How well do first-principles methods describe BaGe3 (P63/mmc)?

Superconducting temperature: measured: 4 K (P63/mmc); 3.9 K (by magnetic susceptibility, on a polycrystal) | calculated: isotropic Eliashberg theory in PBEsol 4.6 K; anisotropic Eliashberg theory in PBEsol 5 K
Debye temperature: measured: 205 K (polycrystal, calorimetric, normal-state low-temperature heat capacity) | calculated: r²SCAN 205 K
Lattice constant a: measured: 6.829 Å (293 K, powder XRD) | calculated: GGA-PBEsol 6.747 Å